Computed values

At the Boltzmann equation in r2SCAN+U level, murdochite-type Cu₆PbO₈ (temperature: 300, grain: 50) shows a mean width of the phonons, as a share of their frequency, at 300 K by the Boltzmann equation in r2SCAN+U of 1.08 % and a share of the lattice thermal conductivity that is tunnelling between modes at 300 K by the Boltzmann equation in r2SCAN+U of 1.79 %.
At the DFT-r2SCAN level, Cu₂Li (Fd-3m) shows a shear modulus of 40 GPa and a Young's modulus of 104 GPa.
According to phonons alone in r2SCAN, at 300 K, Cu₂NaO₃ (Pmmn) (spin-orbit: if heavy) has a phonon-limited resistivity at 300 K of 22.11 μΩ cm and a mean free path of electrons at 300 K in r2SCAN, with any correction for spin-orbit coupling of 8.1 nm.
At the HSEsol level, GaZnCd₂Si₂As₅S (P1) shows an energy of formation of -0.34 eV/atom.
According to DFT-r2SCAN, Ta₄SrO₁₁ (P6₃22) has a shear modulus of 37 GPa and a Young's modulus of 103 GPa.
According to DFT-r2SCAN, MgSb2 (I4122) has a shear modulus of 15 GPa and a Young's modulus of 38 GPa.
In the lab, InS (Pnnm) shows a volume of 23.29 Å³/atom (diffraction). According to r2SCAN+rVV10, orthorhombic InS (Pnnm) has a volume of 23.7 Å³/atom.
According to r2SCAN+rVV10, a (112) slab of IrHfAs (Pnma) has a surface energy of 1.59 J/m2.
Measurements on SnS (Pnma) find a formation enthalpy of -100.42 kJ/mol (298 K). According to rev-vdW-DF2, beta-SnS (Cmcm) has an energy of formation of -0.53 eV/atom.
According to DFT-r2SCAN, ScSe₂ (C2/m) has a lattice thermal conductivity along a at 300 K by the Boltzmann equation in r2SCAN of 2.80 W/(m K), a lattice thermal conductivity along b at 300 K by the Boltzmann equation in r2SCAN of 7.65 W/(m K), a lattice thermal conductivity along c at 300 K by the Boltzmann equation in r2SCAN of 6.70 W/(m K), a free path beyond which half of the heat is carried at 300 K by the Boltzmann equation in r2SCAN of 30.1 nm, a mean lattice thermal conductivity with one isotope of each element at 300 K by the Boltzmann equation in r2SCAN of 5.86 W/(m K) and a share of the heat-carrying phonons' scattering that is by four-phonon collisions at 300 K by the Boltzmann equation in r2SCAN of 8.3 %.
At the rev-vdW-DF2 level, Pt₂Li₃ (R-3m) shows an energy of formation of -0.48 eV/atom.
According to HSE06 with spin-orbit coupling, Bi₂Te₃ (P-3m1) has a band gap by HSE06 with spin-orbit coupling of 0.18 eV, an inversion energy by HSE06 (negative if inverted) of -0.32 eV and a topological band gap by HSE06 of 0.18 eV.
According to r2SCAN+U, CaV2O4 (I41/a) has a shear modulus of 39 GPa and a Young's modulus of 105 GPa.
At the DFT-HSE06 level, AgNaSbAs (Pna2₁) shows a computed band gap of 0.74 eV.
At the HSEsol level, Cu2B2Se3S (Pmn21) (remark: without LO-TO splitting) shows a top optical phonon of 742 cm-1.
According to DFT-r2SCAN, VTa₂B₂ (P4/mbm) has a shear modulus of 210 GPa and a Young's modulus of 503 GPa.
At the DFT-r2SCAN level, a (010) slab of WTa₂LuDyCaN₆ (C222₁) shows a surface energy of 2.12 J/m2.
At the DFT-r2SCAN level, PdCaNa₈ (Cmcm) shows a mean ε2 of the transitions between bands from 800 to 2500 nm of 7.5, a mean absorption of a small sphere in water from 700 to 1350 nm of 2.7 μm² per μm³ and a mean absorption of a small sphere in water from 400 to 700 nm of 115.0 μm² per μm³.
At the DFT-HSE06 level, In₂SiO₅ (Pnnm) shows a computed band gap of 3.88 eV.
According to phonons alone in r2SCAN, at 300 K, Hf2TiB4N (R-3m) has a mean free path of electrons at 300 K in r2SCAN of 13.9 nm.
According to DFT-r2SCAN, a (100) slab of BaNaBr₃ (Pnma) has a surface energy of 0.23 J/m2.
At the DFT-r2SCAN level, Sn7SiO4 (C2) shows a density of 5.07 g/cm³ and a cohesive energy of 4.33 eV/atom.
According to DFT-r2SCAN, a (11-20) slab of Tc₆VGe (P-6m2) has a work function of 4.22 eV.
According to DFT-r2SCAN, L21 GaTaFe₂ has a volume of 13.3 Å³/atom.